VPbO$_{3}$Cl (No. 62), (001) face, 10.7 Å thick / HISS+SOC / calculated energy band gap: 3.4 eV; vs expt.: bulk VPbO3Cl (Pnma): band gap 2.25 eV (powder, diffuse reflectance)
AlMoTi$_{2}$ (No. 123), (110) face, 13.7 Å thick / DFT-PBEsol / calculated energy band gap: 0.0 eV
Ni$_{6}$BSn$_{2}$ (No. 225) / PBEsol+DMFT / calculated energy band gap: 0.0 eV
In$_{2}$F$_{3}$ (No. 12), (010) face, 4.3 Å thick / DFT-PBEsol / calculated energy band gap: 1.9 eV
Ni$_{2}$CoTa, (100) surface slab, ~7 Å thick, outermost Co replaced by Mn / PBEsol+DMFT / calculated energy band gap: 0.0 eV
CoAsO4 (Imma) / DFT-HSE06 / calculated energy band gap: 4.2 eV
Cr$_{5}$Mo$_{4}$ (No. 139), (110) face, 12.6 Å thick / HSEsol / calculated energy band gap: 0.0 eV
Ba2PrSbO6 (R-3), (10-10) surface, 3.5 Å film / PBEsol+SOC / calculated energy band gap: 0.2 eV